Computed values

Calculations on ω-titanium with DFT-LDA yield a minimum optical phonon frequency ω_min at the Γ point (imaginary modes negative) of 136.0 cm⁻¹. Calculations on Ga2AlSb3 (P3m1) with DFT (PBEsol) yield a VRH shear modulus G of 30.40 GPa, a polycrystalline Young's modulus (Hill) of 76.51 GPa, an elastic stiffness c11 of 98.66 GPa, an elastic stiffness c12 of 32.95 GPa and an elastic stiffness c13 of 26.78 GPa. With LAK, we obtain for half-Heusler PdLuSb (F-43m, cubic) a directionally averaged hole effective mass (harmonic mean) of 0.122 m_e. Experiment gives CaFCl (P4/nmm) a = 3.9 Å (PbFCl type). Calculations on PbFCl-type CaFCl with DFT (PBEsol) yield a lattice parameter a of 3.851 Å, a cell parameter along the c axis of 6.752 Å, a calculated density of 3.135 g cm⁻³, a mean nearest-neighbour distance of 2.536 Å, a shortest Ca nearest-neighbour distance of 2.337 Å and a longest Ca bond length in the first coordination shell of 2.337 Å. Calculations on trigonal CuAgIrRh (P3m1, trigonal) with DFT (PBEsol) yield a ΔEf of 0.16 eV/atom. Calculations on CaF2-type platinum dialuminide (+3% biaxial strain in the (110) plane) with PBE+rVV10L yield a minimum optical phonon frequency ω_min at the Γ point (imaginary modes negative) of 213.8 cm⁻¹. In experiments on LiNbO3 (R3c) at ambient pressure, the volume is 10.62 Å³/atom (diffraction). With DFT (PBEsol), we obtain for ferroelectric lithium niobate (at 4 GPa) an average volume per atom of 10.2 A^3/atom. With revPBE, we obtain for orthorhombic Al3NP2 (Imm2, orthorhombic) a calculated band gap Eg of 0.40 eV. Measurements on LiF (NaCl structure, Fm-3m) at ambient pressure find a band gap of 13.6 eV. Calculations on lithium fluoride (at 3 GPa) with DFT (r2SCAN) yield a calculated band gap Eg of 10.97 eV. Calculations on KS3Br (R3m) with DFT (PBEsol) (remark: doubtful) yield a directionally averaged hole effective mass (harmonic mean) of 3.355 m_e. With DFT (PBEsol), we obtain for tetragonal RuTiCN (P4/mmm, tetragonal) (on the lattice of TiHfCN) a total magnetic moment per atom of 0.26 μB/atom. With DFT (PBEsol), we obtain for rhombohedral Lu2YB6 (R-3m, rhombohedral) a calculated band gap Eg of 0.00 eV.